formula; method; electronic part of the relative permittivity (ε_el); ionic contribution to the dielectric constant; refraction index; birefringence Δn; reflectivity below the band gap; α_el [Å³ per formula unit]; measured
alpha-cristobalite GeO₂; DFT (r2SCAN); 2.78; 2.56; 1.67; 0.005; 0.063; 3.92; "GeO2 (P42/mnm): electronic permittivity 4.4 (along c); GeO2 (amorphous): refractive index 1.607 (at 589 nm); GeO2 (hexagonal, P3121): size of the birefringence 0.04"